TiWSi in Pnma | r2SCAN meta-GGA | heat of formation -0.58 eV/atom
platinum monosulfide (PtS) in P4₂/m, no. 84 | DD-r2SCANH | calculated maximum gap around the Fermi energy 0.807 eV | calculated occupied-unoccupied gap 0.807 eV [experiment: PtS (tetragonal, B17, P42/mmc): band gap = 0.64 eV (polycrystal, thermal gap, p-type)]
Sc₃PtNi₂ in P4/mmm, no. 123 | HSE06 hybrid DFT | DOS near E_F (about ±0.4 eV) 0.499 states/eV per atom
AgAlTe2 in I-42d, Hg substituting for Al, 1 in 8 | mBEEF | calculated maximum gap around the Fermi energy 1.457 eV | calculated occupied-unoccupied gap 0.000 eV [experiment: undoped AgAlTe2 (I-42d): band gap = 2.3 eV]
Zr3TiSb2As2 in P3m1, neutral Ti-on-Sb antisite (next to 3 Ti and 3 Zr), 32-atom cell, from the pure elements | r2SCAN meta-GGA | energy of formation 3.79 eV
CoAuSn4 in R-3m, (11-20) surface, 13.4 Å film | DFT (PBEsol) | work function φ 4.42 eV
TaPt₂Pd in Pmmn, no. 59, hafnium substituting for tantalum, 1 of 8 replaced | DFT (PBEsol) | DOS near E_F (about ±0.4 eV) 0.466 states/eV per atom
TiSn₂PtSe₈ in P2/m, no. 10, neutral selenium-site vacancy (next to 2 Sn and 1 Ti), 24-atom host supercell, chemical potentials taken from the elemental phases | r2SCAN+rVV10+SOC (remark: doubtful: it includes the strain energy of another functional's geometry) | energy of formation 1.25 eV
Ca₃ZnO₄ in Pmn2₁, no. 31, neutral oxygen-site vacancy (site 2 of 3), 32-atom host supercell, chemical potentials taken from the elemental phases | DFT-LDA (remark: doubtful: it includes the strain energy of another functional's geometry) | energy of formation 5.42 eV
Sn₃Ge₇ in Imm2, no. 44, neutral germanium-site vacancy (site 3 of 7), 30 atoms per supercell | r2SCAN+SOC | DOS near E_F (about ±0.4 eV) 0.218 states/eV per atom
MgPbSnS₃ (112̄0) surface in P3m1, no. 156, 9.9 Å thick film | DFT (PBEsol) | surface energy γ 0.47 J/m2
FrPbBi (010) surface in Imm2, no. 44, 10.8 Å thick film | MS1 | CBM depth below vacuum 2.85 eV